First-principles data

In5GaAlN7 (R3m)
functional: r²SCAN
lattice constant a: 3.191 Å
lattice constant c: 55.10 Å
density: 7.883 g/cm³
mean distance to the nearest neighbour: 2.239 Å
shortest distance from In to its first shell of neighbours: 2.295 Å
longest distance from In to its first shell of neighbours: 2.325 Å

C4H12Br6O4Ta2 (P-1)
functional: HSE06+D3
lattice constant a: 6.647 Å
lattice constant b: 7.257 Å
lattice constant c: 9.511 Å
density: 3.720 g/cm³
mean distance to the nearest neighbour: 1.492 Å
observed: a = 6.51, b = 7.174, c = 9.206 Å (100 K, X-ray diffraction, on the paper's own axes)